DFT (r2SCAN) predicts that KCdTl (Imma, orthorhombic) has an α_sol (flat surface) of 22 %, a −ε_1/ε_2 at 800 nm of 2.18, a power reflection coefficient at 800 nm of 84 %, a visible light transmittance of a film 10 nm thick of 47 %, a difference in %R between polarizations (λ = 800 nm) of 18 points and a second-largest principal plasma energy ħω_p as a fraction of the largest of 0.80. PBEsol with the coupling to phonons gives Ba₃Au (R-3m, rhombohedral) a Sommerfeld constant γ of 12.01 mJ/(mol K²). r2SCAN+D3 predicts that Li₂BeH₄ (Fd-3m, cubic) has a volume per atom of 7.1 Å³/atom. When Li2BeH4 (P21/c) is measured, the volume is 8.76 Å³/atom (293 K, diffraction). r2SCAN+rVV10 gives SnBrF (P2₁, monoclinic) a ΔH_f of -1.65 eV per atom. r2SCAN+rVV10 predicts that ZnTe has a static dielectric constant used in the polaron calculation of 10.3. PBEsol, at 300 K with vibrations gives La₇Lu (P-6m2, hexagonal) a vibrationally corrected PBEsol equilibrium volume at 300 K of 33.27 Å³/atom. r2SCAN+rVV10, from the optical spectrum gives Sr₂NiCu₃Ga₂ (R3m, rhombohedral) (wavelength: 633, thickness: 10) a Drude plasma frequency of 5.54 eV. DFT (r2SCAN) gives RuZn₃ (P6₃/mmc, hexagonal) a ρ of 9.21 g/cc, a decomposition energy (negative if stable) of 39 meV atom⁻¹, a cohesive energy of 2.81 eV per atom and a density of states at the Fermi level of 0.39 per eV per atom. r2SCAN+D4 predicts that Li₃(NO₂)(NO₃)₂ (P1, triclinic) has a magnetic moment per atom of 0.00 μ_B/atom. DFT (r2SCAN) predicts that NaRaNiGe (Cmcm, orthorhombic) has a photon-energy span of the hyperbolic band of 0.00 eV, a chroma √(a*² + b*²) of 15, a CIE L* of 75, a redness (a*) of 0.00, a b* (yellowness/blueness) of 15 and a lowest plasma energy ħω_p over all polarisations of 1.74 eV. DFT (r2SCAN) predicts that Li₆Mg₂Si₃ (Immm, orthorhombic) has a ρ of 1.60 g/cc, a cohesive energy of 2.66 eV per atom and a density of states at the Fermi level of 0.344 per eV per atom. DFT (r2SCAN) gives fluorite-type PtSn₂ a magnetic moment per atom of 0.00 μ_B/atom.